Computed values

In experiments on FeSe2 (Pnnm), the volume is 16.52 Å³/atom (198 K, diffraction). When ferroselite (iron diselenide) is calculated with DFT (LDA), the volume is 15.5 Å³/atom.
When orthorhombic aluminum tungstate is calculated with DFT-PBEsol, the volume is 15.6 Å³/atom.
Experiment gives KAg2SbS4 (I-42m) a volume of 25.01 Å³/atom (diffraction). We ran BEEF-vdW on KAg2SbS4 (I-42m, no. 121) and found that its volume is 27.0 Å³/atom.
Experiment gives AlOCl (Pmmn) a volume of 16.71 Å³/atom (diffraction). We ran DFT-PBEsol on aluminum oxychloride (AlOCl) (Pmmn, no. 59) and found that its volume is 15.9 Å³/atom.